Compound	Space group	Functional	Volume [Å³ per atom]	lab value
AuSn2Te	R-3m	r²SCAN+rVV10	26	-
monoclinic TlInCr$_2$O$_8$·2H$_2$O	C2/m	DFT (r2SCAN)	12	-
cubic TiTaCrMn	F$\bar{4}$3m	DFT (r2SCAN)	14	-
orthorhombic CuAgAu$_2$	Pmm2	DFT (r2SCAN)	16	-
triclinic C$_{28}$H$_{28}$CuN$_{14}$	P$\bar{1}$	r²SCAN+rVV10	9	-
monoclinic Fr$_3$Rb$_2$(O$_2$)$_4$	C2/m	r²SCAN+rVV10	25	-
orthorhombic Hf$_2$TiN	Immm	DFT (r2SCAN)	16	-
monoclinic NaInAs	C2/m	r²SCAN+rVV10	26	-
orthorhombic Sr$_2$CaAu	Pnma	DFT (r2SCAN)	38	-
orthorhombic PbLu$_2$S$_4$	Pnma	DFT (r2SCAN)	24	-
tetragonal Ti$_2$NbAl$_5$	I4/mmm	DFT (r2SCAN)	16	-
tetragonal SrEu$_2$SbBr$_3$	P4/mmm	r²SCAN+rVV10	36	-
monoclinic Sr$_2$Mg$_3$Zn$_2$	C2/m	DFT (r2SCAN)	27	-
ThMgSn	I4/mmm	DFT (r2SCAN)	27	-
monoclinic Sc$_6$Sb$_5$Te	C2/m	r²SCAN+rVV10	25	-
tetragonal Ba$_5$Fe$_3$F$_{19}$	I4/m	r²SCAN+U	16	-
HgTiI3	P-6c2	r²SCAN+U+rVV10	42	-
tetragonal Ta$_4$Mo$_3$	I4/mmm	DFT (r2SCAN)	17	-
CaNi2SiP	P4/nmm	DFT (r2SCAN)	14	-
tetragonal YSc$_2$Ag$_3$	P4/mmm	DFT (r2SCAN)	21	-
monoclinic Zr$_2$Ti$_4$C$_3$S$_3$	C2/c	DFT (r2SCAN)	14	-
orthorhombic Ba$_3$Cu$_3$Zn$_8$	Immm	DFT (r2SCAN)	22	-
rhombohedral Tl$_2$PbMgO$_6$	R3	DFT (r2SCAN)	13	-
trigonal KAgSO$_4$	P31c	DFT (r2SCAN)	16	-
trigonal TlPbYBr$_6$	P$\bar{3}$1c	r²SCAN+rVV10	37	-
La6InSn2	P-62m	DFT (r2SCAN)	35	-
Co5NiIr6	Immm	DFT (r2SCAN)	13	-
tetragonal Ca$_2$AgAl	P4/mmm	DFT (r2SCAN)	25	-
K3LaP2S8	P21/c	r²SCAN+rVV10	26	volume = 26.36 Å³/atom (168 K, diffraction)
KNaPuCl6	P-31c	r²SCAN+rVV10	30	-
orthorhombic SrCu$_2$Se$_2$	Pnma	DFT (r2SCAN)	20	-
V4CoRh4	I4/mmm	DFT (r2SCAN)	13	-